Simulation summary

r2SCAN meta-GGA run on TiWMn4 (P-3m1) finished: bulk modulus B0 = 278 GPa
SevenNet-l3i5 (machine-learned potential) run on Au3AsSe3 (R3c) finished: minimum optical phonon frequency ω_min at the Γ point (imaginary modes negative) = 27.51 cm-1
PET-OMat-S+D3(BJ) (machine-learned potential) run on TeAsBr (P3m1) finished: bulk modulus B0 = 22 GPa
r2SCAN meta-GGA run on BaMnO2 (P3121) finished: maximum local spin moment = 4.269 μB
SevenNet-l3i5 (machine-learned potential) run on Ti2Co2Cu2GaAl (P-4m2) (remark: doubtful: it relaxed to a cell whose proportions differ from the given one's by over 8%) finished: minimum optical phonon frequency ω_min at the Γ point (imaginary modes negative) = 95.59 cm-1
PBE0 run on ScAgCu2F8 (I-4) finished: magnetic moment = 0.2 μB/atom
PBEsol+DMFT run on Sc3Ti2N4 (R-3m), lattice fixed to that of Sc3Zr2N4 finished: maximum dynamically screened moment of a d shell in the paramagnetic state = 0.121 μB, max. instantaneous d moment = 1.405 μB, quasiparticle mass renormalization = 1.112
MACE-MPA-0 (machine-learned potential) run on Zr3Hf2TiGe2P (Ama2) finished: V/N = 18 Å³/atom
PET-OMat-S (machine-learned potential) run on Co5AgCu (I4mm) finished: V/N = 12 Å³/atom
r2SCAN+D3(BJ) run on SbNS2Cl6 (Immm) finished: ΔHf = -0.6 eV/atom
HSE06 hybrid DFT run on CaLa2Ag6 (P6/mmm) finished: calculated band gap = 0.0 eV
r2SCAN meta-GGA run on NiTlTe (C2/m), lattice fixed to that of NiTlSe finished: average nearest-neighbor distance = 2.549 angstrom, average Te-site bond length (3 nearest neighbors) = 2.466 angstrom
SevenNet-l3i5 (machine-learned potential) run on B2 calcium telluride, pressurized to 0.5 GPa finished: V/N = 30 Å³/atom; vs observed: CaTe (Fm-3m) at ambient pressure: volume 31.93 Å³/atom (diffraction)
rMS-RPBEl run on Hf3S5Se (R3) finished: directionally averaged hole effective mass (harmonic mean) = 0.778 m_e
WC run on Cd4ZnS4Te (Imm2) finished: V/N = 25 Å³/atom
G0W0+BSE run on Te2SeSO8 (Cm) finished: Eb^exc of the direct-exciton ground state = 0.498 eV, lowest bright exciton energy = 4.369 eV, refractive index at 589 nm including excitonic effects = 2.217